DFT results

* Ga5PAs4 [I-4], Ga-site In (next to 4 As), on 1 of 15 sublattice sites: WC calculated largest eigenvalue gap in the neighborhood of the Fermi level 0.911 eV, calculated energy of the lowest unoccupied state relative to the highest occupied state 0.911 eV [measured: undoped Ga5PAs4 (alloy, F-43m): band gap 1.62 eV (300 K)]
* HfZr2TiO8 [I-4], neutral vacant O site (3-fold site), calculated in a cell of 24 atoms: DFT-HSE06 calculated largest eigenvalue gap in the neighborhood of the Fermi level 3.027 eV, calculated energy of the lowest unoccupied state relative to the highest occupied state 1.403 eV
* BN [P-6m2], neutral N interstitial, 36-atom cell: rev-vdW-DF2 calculated largest eigenvalue gap in the neighborhood of the Fermi level 3.756 eV, calculated energy of the lowest unoccupied state relative to the highest occupied state 0.000 eV [measured: undoped BN (P-6m2): optical gap 6.04 eV (deep-UV cryogenic micro-photoluminescence of the exciton)]
* Sn3SSe5, sheet: HSE06@PBE calculated largest eigenvalue gap in the neighborhood of the Fermi level 1.558 eV, calculated energy of the lowest unoccupied state relative to the highest occupied state 1.558 eV
* MgZn2O3 [Cmc21], neutral Zn-on-Mg antisite, 24-atom cell: HSE06@PBE calculated largest eigenvalue gap in the neighborhood of the Fermi level 3.099 eV, calculated energy of the lowest unoccupied state relative to the highest occupied state 3.099 eV [measured: MgZn2O3 (alloy, P63mc): band gap 3.99 eV (film, optical transmission)]
* LiMgH3 [R3c], neutral Li antisite on the Mg site, calculated in a cell of 70 atoms: DFT-HSE06 calculated largest eigenvalue gap in the neighborhood of the Fermi level 4.600 eV, calculated energy of the lowest unoccupied state relative to the highest occupied state 0.191 eV, net spin magnetic moment per cell 1 μB, highest spin magnetic moment among all atomic sites 0.051 μB
* antifluorite dipotassium monosulfide: WC calculated largest eigenvalue gap in the neighborhood of the Fermi level 2.544 eV, calculated energy of the lowest unoccupied state relative to the highest occupied state 2.544 eV
* Sn2S3Se [P3m1], neutral Se antisite on the Sn site (next to 3 S and 3 Se), calculated in a cell of 24 atoms: PBE0@PBE calculated largest eigenvalue gap in the neighborhood of the Fermi level 2.079 eV, calculated energy of the lowest unoccupied state relative to the highest occupied state 2.079 eV
* wurtzite cadmium monosulfide: HSE06@PBE calculated largest eigenvalue gap in the neighborhood of the Fermi level 2.219 eV, calculated energy of the lowest unoccupied state relative to the highest occupied state 2.219 eV [measured: band gap 2.42 eV]
* Cu2WP2Cl2, neutral vacant Cl site in a sheet, calculated in a cell of 28 atoms: DFT-PBEsol calculated largest eigenvalue gap in the neighborhood of the Fermi level 0.647 eV, calculated energy of the lowest unoccupied state relative to the highest occupied state 0.096 eV
* Ge3Si [P3m1], neutral Ge antisite on the Si site, calculated in a cell of 36 atoms: DFT-HSE06 calculated largest eigenvalue gap in the neighborhood of the Fermi level 0.813 eV, calculated energy of the lowest unoccupied state relative to the highest occupied state 0.813 eV
* Zn4GeSiO8 [I-4], neutral vacant O site (next to 1 Si), calculated in a cell of 28 atoms: LAK calculated largest eigenvalue gap in the neighborhood of the Fermi level 3.084 eV, calculated energy of the lowest unoccupied state relative to the highest occupied state 3.084 eV
* W4SSe7 [P3m1], neutral vacant Se site (site 2 of 7), calculated in a cell of 36 atoms: optB88-vdW calculated largest eigenvalue gap in the neighborhood of the Fermi level 0.794 eV, calculated energy of the lowest unoccupied state relative to the highest occupied state 0.794 eV
* double perovskite strontium nickel molybdate [I4/m]: DFT-r2SCAN calculated largest eigenvalue gap in the neighborhood of the Fermi level 1.460 eV, calculated energy of the lowest unoccupied state relative to the highest occupied state 1.460 eV [measured: Sr2NiMoO6 (I4/m): band gap 2.1 eV (nanostructure, optical absorption)]
* In3GaSe2S2 [Pm]: HSE06@PBE calculated largest eigenvalue gap in the neighborhood of the Fermi level 2.250 eV, calculated energy of the lowest unoccupied state relative to the highest occupied state 2.250 eV
* Al3BAs4 [R3m], Al-site Zn (site 3 of 3), on 1 of 12 sublattice sites: DFT (LDA) calculated largest eigenvalue gap in the neighborhood of the Fermi level 0.387 eV, calculated energy of the lowest unoccupied state relative to the highest occupied state 0.000 eV
* In4P3As [P1], In-site Cd (site 1 of 4), on 1 of 16 sublattice sites: DFT-PBEsol calculated largest eigenvalue gap in the neighborhood of the Fermi level 0.330 eV, calculated energy of the lowest unoccupied state relative to the highest occupied state 0.000 eV
* zinc-blende aluminium arsenide [F-43m]: revPBE calculated largest eigenvalue gap in the neighborhood of the Fermi level 1.501 eV, calculated energy of the lowest unoccupied state relative to the highest occupied state 1.501 eV [measured: band gap 2.16 eV (cubic, indirect)]
* Cd4S3Se [Pmm2]: HSE06@PBE calculated largest eigenvalue gap in the neighborhood of the Fermi level 1.697 eV, calculated energy of the lowest unoccupied state relative to the highest occupied state 1.697 eV
* Sb2SeTe2 [P1]: DFT-r2SCAN calculated largest eigenvalue gap in the neighborhood of the Fermi level 0.422 eV, calculated energy of the lowest unoccupied state relative to the highest occupied state 0.422 eV [measured: Sb2SeTe2 (alloy, R-3m): band gap 0.24 eV (300 K, infrared transmission)]
* sodium aluminum iodide [Pnma], neutral vacant I site (site 1 of 3), calculated in a cell of 24 atoms: HSE06@PBE calculated largest eigenvalue gap in the neighborhood of the Fermi level 1.629 eV, calculated energy of the lowest unoccupied state relative to the highest occupied state 1.629 eV, net spin magnetic moment per cell 1 μB, highest spin magnetic moment among all atomic sites 0.205 μB
* W3MoS4Se4 [Pm]: HSE06@PBE calculated largest eigenvalue gap in the neighborhood of the Fermi level 1.228 eV, calculated energy of the lowest unoccupied state relative to the highest occupied state 1.228 eV
* ZnI2O6 [P21], I-site Si (site 1 of 2), 12.5% Si substitution: HSE06@PBE calculated largest eigenvalue gap in the neighborhood of the Fermi level 3.440 eV, calculated energy of the lowest unoccupied state relative to the highest occupied state 0.896 eV, net spin magnetic moment per cell 1 μB, highest spin magnetic moment among all atomic sites 0.142 μB [measured: undoped ZnI2O6 (P21): band gap 3.9 eV (powder, optical absorption edge)]
* Ba2LaNbO6 [C2/m], O-site Cl (5-fold site), 16.7% Cl substitution: DFT-PBEsol (remark: doubtful: the moment doesn't fit the electron count, so bands are partly filled on this k-mesh) calculated largest eigenvalue gap in the neighborhood of the Fermi level 2.924 eV, calculated energy of the lowest unoccupied state relative to the highest occupied state 0.000 eV
* LaAlO3 [I4/mcm], neutral Al-on-La antisite, 40-atom cell: PBE0@PBE calculated largest eigenvalue gap in the neighborhood of the Fermi level 6.438 eV, calculated energy of the lowest unoccupied state relative to the highest occupied state 6.438 eV [measured: undoped LaAlO3 (amorphous): band gap 5.6 eV]
* Hg2Zn3S2Se3 [Cm], neutral vacant Hg site (next to 3 S and 1 Se), calculated in a cell of 30 atoms: DFT-PBEsol calculated largest eigenvalue gap in the neighborhood of the Fermi level 0.408 eV, calculated energy of the lowest unoccupied state relative to the highest occupied state 0.000 eV
* calcite-type strontium carbonate: HSE06@PBE calculated largest eigenvalue gap in the neighborhood of the Fermi level 6.577 eV, calculated energy of the lowest unoccupied state relative to the highest occupied state 6.577 eV
* Ga4AlP4As [Cm]: DFT-r2SCAN calculated largest eigenvalue gap in the neighborhood of the Fermi level 1.815 eV, calculated energy of the lowest unoccupied state relative to the highest occupied state 1.815 eV
* WMoSe2Te2 [P3m1]: RPBE calculated largest eigenvalue gap in the neighborhood of the Fermi level 0.740 eV, calculated energy of the lowest unoccupied state relative to the highest occupied state 0.740 eV
* NaNbSe2 [P63/mmc], Na-site Ba, biaxial ε∥ = +1.2% on (0001), 12.5% Ba: DFT-PBE calculated largest eigenvalue gap in the neighborhood of the Fermi level 0.395 eV, calculated energy of the lowest unoccupied state relative to the highest occupied state 0.000 eV
* Sr3CaHF7 [Amm2], neutral vacant F site (site 2 of 5), calculated in a cell of 24 atoms: HSE06@PBE calculated largest eigenvalue gap in the neighborhood of the Fermi level 3.476 eV, calculated energy of the lowest unoccupied state relative to the highest occupied state 1.551 eV, net spin magnetic moment per cell 1 μB, highest spin magnetic moment among all atomic sites 0.032 μB
* cesium dichloroiodate [R-3m]: PBE+D3(BJ) calculated largest eigenvalue gap in the neighborhood of the Fermi level 2.101 eV, calculated energy of the lowest unoccupied state relative to the highest occupied state 2.101 eV